First-principles data

GGA-PBE predicts that Ga₃Al₃AsP₅ (P1) (under +3% shear between [100] and [001]) has an E_strained − E_unstrained of 3.577 meV per atom and a shear stress of 1.804 GPa.
GGA-PBEsol predicts that an atomically thin sheet of PdPtSe₂S₂ (uniaxial strain ε_xx = +1.5%, x ∥ shortest lattice vector) has an E_strained − E_unstrained of 1.788 meV per atom and a 2D uniaxial stress σ (positive in tension) of 0.791 N/m.
AM05 gives NiZnO₂ (P4̄m2) (remark: not the ground state) a density of states N(E) averaged over approximately E_F ± 0.4 eV of 0.803 states/eV per atom and a maximum local spin moment of 1.062 μ_B.
r²SCAN gives TiWAl₆ (P4/mmm) a ΔH_f of -0.3 eV/atom.
PBE+D3 predicts that CdHgZn2S4 (P3m1) has an electron effective mass of 0.11 m_e.
SevenNet-l3i5 (machine-learned potential) gives Ba₃ZrPbSnO₉ (Amm2) a Hill shear modulus of 77.52 GPa and a Young's modulus E in the Hill approximation of 194.1 GPa.
GGA-PBEsol gives PtPdSi2 (Pmn21) (+1.6% uniaxial strain along [100]) a computed E_gap of 0.0 eV.
vdW-DF-cx gives VSTe (R3m) (external pressure of 2 GPa) a density of states N(E) averaged over approximately E_F ± 0.2 eV of 0.589 states/eV per atom, an average electron speed at the Fermi level of 1.914 10⁵ m/s, a spin polarization near the Fermi level of -47.49 % and a maximum local spin moment of 0.648 μ_B.
DFT-LDA gives ordered Sn₀.₁₂₅Si₀.₃₇₅Ge₀.₅ (Amm2) (-3% biaxial strain parallel to (001)) an E_strained − E_unstrained of 18.51 meV per atom and a mean in-plane stress σ_∥ (positive = tensile) of -4.680 GPa.
r²SCAN gives KYHf₂O₆ (Fm3̄m) (in the KLaHf₂O₆ lattice) (remark: doubtful) a directionally averaged hole effective mass (harmonic mean) of 1.301 m_e.
HSE predicts that ZrS₂ (Pca2₁) has a computed E_gap of 1.8 eV. Experiment gives ZrS2 (1T octahedral layered, P-3m1) a band gap of 1.68 eV.
MACE-MPA-0+D3(BJ) (machine-learned potential) predicts that ordered AlAs₀.₅Sb₀.₅ (R3m) (+0.8% biaxial strain parallel to (101̄0)) has a mean atomic volume of 26 Å³/atom.
GGA-PBEsol predicts that AlScInN3 (C2/c) (C2 order with 71% unlike pairs) has a mean atomic volume of 11 Å³/atom.
SevenNet-l3i5 (machine-learned potential) gives zinc-blende Si₀.₅Ge₀.₅ (F4̄3m) a mean atomic volume of 22 Å³/atom.
HSE06@PBE gives AlGe2TaO6 (Fm-3m) a computed E_gap of 3.2 eV.
MACE-MPA-0 (machine-learned potential) predicts that NiSc (Pm3̄m) (+1.5% biaxial strain parallel to (001)) has a lowest zone-center optical phonon frequency (negative if imaginary) of 162.2 cm-1.
GGA-PBE predicts that ordered EuS₀.₅Te₀.₅ (P4/mmm) (+2% uniaxial deformation along [001], cell otherwise fixed) has an average electron speed at the Fermi level of 1.260 10⁵ m/s, a maximum local spin moment of 6.609 μ_B, an E_strained − E_unstrained of 3.124 meV per atom and a σ (uniaxial, tension positive) of 1.885 GPa.
HSE06@PBE predicts that Li₂NbBiO₆ (R3) (-1% biaxial strain parallel to (0001)) has a computed E_gap of 3.0 eV.
GGA-PBE gives FeCoB₂ (Amm2) (+2% uniaxial deformation along [100], cell otherwise fixed) a density of states N(E) averaged over approximately E_F ± 0.2 eV of 0.656 states/eV per atom, an average electron speed at the Fermi level of 1.943 10⁵ m/s, a spin polarization near the Fermi level of -29.15 %, a maximum local spin moment of 0.969 μ_B, an E_strained − E_unstrained of 4.221 meV per atom and a σ (uniaxial, tension positive) of 8.293 GPa.
vdW-DF-C09 gives Pb2SnTiO6 (R3m) a computed E_gap of 2.6 eV.
GGA-PBE predicts that SrTiO3 (Imma) (-1.6% biaxial strain in the (001) plane) (remark: without LO-TO splitting) has a highest-frequency Γ mode without LO–TO splitting of 811 cm-1. Experimentally, unstrained SrTiO3 (cubic perovskite, Pm-3m) has a highest zone-centre phonon of 546 cm⁻¹ (earlier experimental reports).
GGA-PBEsol gives ZrSi₅C₆ (P3m1) (remark: doubtful) a mean clamped-ion dielectric constant of 10.98 and a direction-averaged n(0) of 3.313.
GGA-PBE gives TiWGe (P6̄2m) (external pressure of 6 GPa) a density of states N(E) averaged over approximately E_F ± 0.2 eV of 0.870 states/eV per atom.
PBE+D3(BJ) gives WSTe (P6̄m2) (-2.4% biaxial strain parallel to (0001)) a strain perpendicular to the (0001) plane of 0.920 %.
r2SCAN+rVV10 predicts that an atomically thin sheet of Li₃AlGa₂S₆ has a ΔH_f of -1.1 eV/atom.
HSE predicts that an atomically thin sheet of ordered GeS₀.₇₅Se₀.₂₅ has a conduction band minimum below the vacuum level of 3.1 eV.
GGA-PBEsol gives PbSi₅N₈ (R3̄m) ((0001) biaxial strain, ε_∥ = +4.5%, ε_⊥ = 0) (remark: without LO-TO splitting) a highest-frequency Γ mode without LO–TO splitting of 762 cm-1.
PET-OMAD-S (machine-learned potential) predicts that rock-salt CaS (Fm3̄m) (uniaxial [001] strain of -1%) has a mean atomic volume of 22 Å³/atom. In the lab, unstrained CaS (Fm-3m) shows a volume of 23.03 Å³/atom (diffraction).
PBE+D3 gives ordered GaSe₀.₇₅S₀.₂₅ (P3m1) a computed E_gap of 0.9 eV.
MS2 gives fluorite-type Al2Cu (Fm-3m) a density of states N(E) averaged over approximately E_F ± 0.2 eV of 0.277 states/eV per atom and an average electron speed at the Fermi level of 11.62 10⁵ m/s.
GGA-PBE gives 2H-GaAs a Hill shear modulus of 39.97 GPa, a Young's modulus E in the Hill approximation of 98.39 GPa and a relative energy vs. the sphalerite-type polymorph of 12.95 meV per atom. As measured, GaAs (F-43m) has a shear modulus of 46.6 GPa. As measured, GaAs (zincblende, F-43m) has a Young's modulus of 120.4 GPa (isotropic polycrystal average).
DFT-LDA predicts that an atomically thin sheet of TiPTe₃ (remark: doubtful: it includes the strain energy of another functional's geometry) has a ΔH_f of -0.2 eV/atom.